Simulation summary

| Formula | Symmetry | Case | Theory | Remark | Result | measured |
|---|---|---|---|---|---|---|
| CuBa2Si | #160 | - | HSE06 | - | density of states within about 0.2 eV of the Fermi energy 0.469 states/eV per atom; average Fermi velocity 3.785 10⁵ m/s | - |
| Pt3SSe2Te3 | #156 | - | rev-vdW-DF2 | - | E_form -0.3 eV atom⁻¹ | - |
| Bi2CsF7 | #65 | - | r2SCAN | without LO-TO splitting | ω_max(Γ) 451 cm^-1 | - |
| RuNb5 | #123 | +1.6% strain along the [100] axis, no transverse cell relaxation | HSE06 | - | lowest optical-branch frequency at the BZ center (negative for an imaginary mode) 79.55 cm^-1 | - |
| ZnCo4La2Ge3 | #115 | - | TM | - | density of states within about 0.2 eV of the Fermi energy 0.941 states/eV per atom | - |
| Ga2Se2Te | I41md | -4.5% biaxial strain in the (110) plane | HSE06 | without LO-TO splitting | ω_max(Γ) 294 cm^-1 | - |
| In5GaAs2Bi4 | #5 | - | GAM | - | density of states within about 0.4 eV of the Fermi energy 0.170 states/eV per atom | - |
| ZnTi2Ge3 | #38 | biaxial ε_∥ = -2%, (100) plane | PBEsol | without LO-TO splitting | ω_max(Γ) 319 cm^-1 | - |
| Ta7Pt | I4/mmm | -1.5% uniaxial strain along [100], other dimensions held | WC | - | computed electronic band gap 0.0 eV | - |
| AgKAsCl6 | #5 | - | HSE06 | - | mean atomic volume 31 Å^3/atom | - |
| MgCs2H4 | #139 | +1.6% [100] uniaxial strain | HSE06 | - | mean atomic volume 20 Å^3/atom | unstrained MgCs2H4 (Pnma): volume 23.59 Å³/atom (diffraction) |
| GaInAlBAs4 | #6 | - | evGW0@r²SCAN | - | computed electronic band gap 1.0 eV | - |